LuNiGa5 (P4/mmm), +3% biaxial strain in the (001) plane
functional: PBEsol
V/N: 17 Å3/atom

MgZnLa2Al2 (Immm)
functional: PBEsol
V/N: 24 Å3/atom

Co<sub>3</sub>B (I-42m)
functional: PBEsol
V/N: 9 Å3/atom
measured: Co3B (Pnma): volume 9.54 Å³/atom (diffraction)

Y<sub>3</sub>P<sub>2</sub>Bi (P-3m1), P = 2 GPa
functional: r²SCAN
V/N: 25 Å3/atom

ordered In<sub>0.5</sub>Ga<sub>0.5</sub>Se<sub>0.5</sub>Te<sub>0.5</sub> (P-6m2)
functional: rev-vdW-DF2
V/N: 30 Å3/atom

Ba<sub>2</sub>PbTe<sub>3</sub> (P-3m1), ε<sub>biax</sub> = -1% in the (0001) plane
functional: PBEsol
V/N: 39 Å3/atom

Y<sub>2</sub>Zn<sub>2</sub>Cd (P4/mbm)
functional: PBEsol
V/N: 22 Å3/atom

VPd<sub>5</sub>Te (P4/mmm), [001] axis strained uniaxially by +0.75%
functional: PBEsol
V/N: 16 Å3/atom

Mg<sub>4</sub>Pd<sub>3</sub>Cu (Cmmm)
functional: r²SCAN
V/N: 16 Å3/atom

V<sub>3</sub>Ru<sub>2</sub> (P4/mmm), ε<sub>biax</sub> = -1% in the (110) plane
functional: r²SCAN
V/N: 13 Å3/atom

LaNi<sub>2</sub>S<sub>4</sub> (I4<sub>1</sub>/a), alternating spin-up and spin-down (110) planes
functional: HSE06
remark: doubtful
V/N: 19 Å3/atom

AgAlSe2 (Pna21)
functional: PBEsol
V/N: 24 Å3/atom
measured: AgAlSe2 (I-42d): volume 23.83 Å³/atom (diffraction)

IrCuAl<sub>2</sub> (Cmme)
functional: PBEsol
V/N: 13 Å3/atom

Mn<sub>3</sub>FePd<sub>4</sub> (P2/m), ε<sub>biax</sub> = +0.5% in the (001) plane
functional: PBEsol
V/N: 14 Å3/atom

RhCo<sub>2</sub>Ru<sub>2</sub>Al<sub>5</sub> (P4/mmm)
functional: optB88-vdW
V/N: 13 Å3/atom

Pb<sub>3</sub>Cu<sub>2</sub>Zn<sub>2</sub>P<sub>4</sub> (P-3m1)
functional: PET-OMat-S (machine-learned potential)
V/N: 21 Å3/atom

MnAu<sub>5</sub> (Cmmm)
functional: r²SCAN
V/N: 17 Å3/atom

FePt<sub>2</sub>Pd (Pmmm)
functional: EAM (force field)
V/N: 14 Å3/atom

Sn3SbO4F3 (R3)
functional: PBEsol
V/N: 17 Å3/atom

BaSrPbF6 (Imm2), +1% uniaxial strain along [100]
functional: PET-OMat-S (machine-learned potential)
V/N: 19 Å3/atom

Mo2Co5NiAl4 (I4/mmm)
functional: HSE12s
V/N: 11 Å3/atom

KScSe2 (P4/mbm)
functional: PBEsol
V/N: 27 Å3/atom

In<sub>4</sub>Ga<sub>2</sub>Se<sub>5</sub>S (P3m1), P = 2 GPa
functional: rev-vdW-DF2
V/N: 26 Å3/atom

UReB<sub>4</sub> (Cmmm)
functional: SevenNet-l3i5 (machine-learned potential)
V/N: 10 Å3/atom